DFT results

(110)-oriented chalcopyrite silver indium diselenide surface, d_slab = 10.9 Å by DFT-HSE06 -> ionization potential (IP) 6.25 eV
WSeTe [P-3m1], sheet, 3 layers by HSE06@PBE (remark: doubtful) -> ionization potential (IP) 5.01 eV
Ge2Sb2S5 [P-3m1], sheet, 1 layer by DFT (LDA) -> ionization potential (IP) 5.58 eV
Ga1 In3 S1 Se3 [Pm], 2D sheet, thickness 1 layer by PBEsol+D3(BJ) -> ionization potential (IP) 6.05 eV
rutile (titania), (100) slab, d_slab = 4.6 Å by DFT-PBE -> ionization potential (IP) 7.99 eV; vs experiment: TiO2 (P42/mnm): ionisation energy 7.57 eV (single crystal, (001) face, UPS work function plus XPS valence-band edge)
(100)-oriented Al1 Cu3 In2 O6 surface [C2/m], d_slab = 7.1 Å by DFT (LDA) -> ionization potential (IP) 5.90 eV
indium(II) sulfide, 2D sheet by DFT-r2SCAN -> ionization potential (IP) 6.64 eV
(112̄0)-oriented Ge3 Sn1 surface [P3m1], hydrogen-terminated film, 6.2 Å thick by DFT-PBEsol -> ionization potential (IP) 4.96 eV